First-principles data

L21 FeRu₂Sn / BLYP / volume: 15.9 Å³ per atom [lab value: volume = 14.91 Å³/atom (diffraction)]
BaNbO₆SrZr (space group P4mm), under biaxial strain of +1.2% in the (100) plane / DFT-PBE / lattice constant c: 8.412 Å / density: 5.762 g/cm³ / mean distance to the nearest neighbour: 2.234 Å / shortest distance from Sr to its first shell of neighbours: 2.889 Å / longest distance from Sr to its first shell of neighbours: 2.942 Å / strain normal to the (100) plane: -0.656 %
ordered Ge₀.₈Si₀.₂ (space group Imma), -3% (010) biaxial strain, out-of-plane dimension fixed / GFN1-xTB (tight binding) / energy relative to the unstrained cell: 24.40 meV/atom / mean in-plane stress, positive in tension: -5.741 GPa
OSn, free-standing 2D crystal / DFT-PBEsol / electron affinity: 2.52 eV
ordered Hf₀.₅Zr₀.₅MoC₂ (space group C2/m), under biaxial strain of -1.6% in the (001) plane / DFT-PBEsol / longest distance from Mo to its first shell of neighbours: 2.274 Å / strain normal to the (001) plane: 1.259 %
ZnTeCl (space group P21/m) / DFT (LDA) / volume: 26.0 Å³ per atom
SnGe2N4 (space group R3m) / PET-MAD-S 1.6 (machine-learned potential) / lowest optical phonon at the zone centre (negative if imaginary): 129.9 cm⁻¹
In₂LiSn (space group Fm3̄m) / DFT-r2SCAN (remark: without LO-TO splitting) / highest zone-center phonon frequency: 150 cm⁻¹
zinc-blende TeZn, under biaxial strain of -0.5% in the (001) plane / PBE+D3 / computed smallest direct gap: 1.277 eV [lab value: unstrained TeZn (F-43m): band gap = 2.28 eV (298 K)]
GeHgIr₄Mn₂ (space group R3̄m), under biaxial strain of +3% in the (0001) plane / DFT (LDA) / net magnetic moment: 1.01 μB per atom
Sn3GeSi2N8 (space group Pm), +0.75% uniaxial strain along [010] / DFT-PBE (remark: doubtful) / hole mass (harmonic mean over directions): 1.665 m_e
BiGaGe₂S₅ (space group P3m1) / rev-vdW-DF2 / lattice constant a: 3.800 Å / lattice constant c: 15.27 Å / density: 5.080 g/cm³ / mean distance to the nearest neighbour: 2.626 Å / shortest distance from S to its first shell of neighbours: 2.437 Å / longest distance from S to its first shell of neighbours: 2.974 Å